Computed values

Ag2 Ge1 Hg1 Se1 Te3 [Cm] / r2SCAN / lattice constant a 8.872 Å / lattice constant b 8.896 Å / lattice constant c 7.595 Å / density 6.431 g/cm³ / mean distance to the nearest neighbour 2.589 Å / β of the conventional cell 125.0 °
Au1 Zr1 [P4/mmm] / r2SCAN / lattice constant a 3.074 Å / lattice constant c 4.117 Å
Mg1 Y2 [Cmcm] / r2SCAN / lattice constant a 3.765 Å / lattice constant b 17.18 Å / lattice constant c 5.472 Å / density 3.794 g/cm³ / mean distance to the nearest neighbour 3.297 Å / shortest distance between two atoms 3.293 Å
Ba3 Ge2 Zn4 [C2/m] / r2SCAN / lattice constant a 12.48 Å / lattice constant b 4.414 Å / lattice constant c 9.170 Å
BaCu2In [R-3m], Ga substituting for In, 1 in 8 / r2SCAN / lattice constant a 4.491 Å / lattice constant c 17.06 Å / mean distance from the doped site to its 6 nearest neighbours 2.510 Å / change in volume per atom -1.252 %
Al1 Co8 Ta1 Ti2 [Pmm2], $\mathrm{Zr_{Ti}}$ (next to 2 Al, 12 Co and 2 Ti), 1 in 4 / r2SCAN (remark: doubtful) / lattice constant a 4.739 Å / lattice constant b 4.742 Å / lattice constant c 6.705 Å / mean distance from the doped site to its 16 nearest neighbours 2.843 Å / change in volume per atom 1.612 %
Ca2 N2 Ni1 [I4/mmm], $\mathrm{O_{N}}$, 1 in 12 / HSE06 / lattice constant a 3.552 Å / lattice constant c 12.17 Å / mean distance from the doped site to its nearest neighbour 1.866 Å / change in volume per atom -0.576 %
T′-phase La$_2$CuO$_4$, $\mathrm{Li_{Cu}}$, 1 in 5 / r2SCAN / lattice constant a 4.002 Å / lattice constant c 12.57 Å / mean distance from the doped site to its 4 nearest neighbours 2.135 Å / change in volume per atom 0.168 %
Al5 Ni1 Ru4 [P4/mmm] / r2SCAN / lattice constant a 2.979 Å / lattice constant c 14.64 Å / density 7.640 g/cm³ / mean distance to the nearest neighbour 2.557 Å / shortest distance between two atoms 2.530 Å
Mg3 O2 Sc9 [P-3m1], $\mathrm{Cu_{Mg}}$ (site 2 of 2), 1 in 6 / r2SCAN / lattice constant a 6.342 Å / lattice constant c 7.788 Å / mean distance from the doped site to its 12 nearest neighbours 3.144 Å / change in volume per atom -2.372 %
Cu4 Pd1 Sb1 [F-43m], $\mathrm{Pt_{Cu}}$, 1 in 16 / r2SCAN / lattice constant a 6.958 Å / mean distance from the doped site to its 6 nearest neighbours 2.560 Å / change in volume per atom 1.915 %
wurtzite CdSe [P6$_3$mc], $\mathrm{Ti_{Cd}}$, 5.56% Ti / r2SCAN / lattice constant a 4.338 Å / lattice constant c 7.075 Å / mean distance from the doped site to its 4 nearest neighbours 2.574 Å / change in volume per atom -0.151 %
S4 Se3 Zn7 [R3], $\mathrm{I_{Se}}$, 1 in 6 / r2SCAN / lattice constant a 10.46 Å / lattice constant c 9.638 Å / mean distance from the doped site to its 4 nearest neighbours 2.801 Å / change in volume per atom 4.152 %
Co2 Ti3 W1 [P4/mmm] / r2SCAN / lattice constant a 3.040 Å / lattice constant c 9.054 Å / density 8.838 g/cm³ / mean distance to the nearest neighbour 2.607 Å / shortest distance between two atoms 2.559 Å
monoclinic HfO$_2$, $\mathrm{Br_{O}}$ (3-fold site), 1 in 16 / HSE06 / lattice constant a 5.239 Å / lattice constant b 5.303 Å / lattice constant c 5.333 Å / mean distance from the doped site to its 3 nearest neighbours 2.554 Å / change in volume per atom 4.709 %
Cu2 Eu3 P4 Zn2 [P-3m1] / PBEsol / lattice constant a 4.000 Å / lattice constant c 14.75 Å [measured: a = 4.15, c = 15.21 Å (diffraction)]
La1 Pd9 Y2 [P4/mmm] / r2SCAN / lattice constant a 4.134 Å / lattice constant c 12.37 Å
Cu2 Rh1 [P-3m1], $\mathrm{Ag_{Rh}}$, 1 in 9 / r2SCAN / lattice constant a 2.628 Å / lattice constant c 6.282 Å / mean distance from the doped site to its 12 nearest neighbours 2.653 Å / change in volume per atom 0.942 %
Mo2 Nd1 O8 Tl1 [P4/nnc], substitutional vanadium impurity at the Mo site, 1 in 4 / PBEsol / lattice constant a 6.180 Å / lattice constant c 9.354 Å / mean distance from the doped site to its 4 nearest neighbours 1.720 Å / change in volume per atom -3.740 %
Ag2 Ca3 Pd7 [C2/m] / r2SCAN / lattice constant a 9.383 Å / lattice constant b 5.417 Å / lattice constant c 9.419 Å
C2 Ta1 Zr1 [Pmmn] / r2SCAN / lattice constant a 3.228 Å / lattice constant b 4.592 Å / lattice constant c 6.486 Å / density 10.23 g/cm³ / mean distance to the nearest neighbour 2.253 Å / shortest distance between two atoms 2.237 Å
Ag2 In1 Mg1 [Fm-3m] / r2SCAN / lattice constant a 6.690 Å
Ni3 Si1 [Pm-3m], $\mathrm{Au_{Si}}$, 1 in 8 / r2SCAN / lattice constant a 3.492 Å / mean distance from the doped site to its 12 nearest neighbours 2.556 Å / change in volume per atom 2.385 %
Cu4MnTe4 [I-42m] / r2SCAN / lattice constant a 5.924 Å / lattice constant c 12.00 Å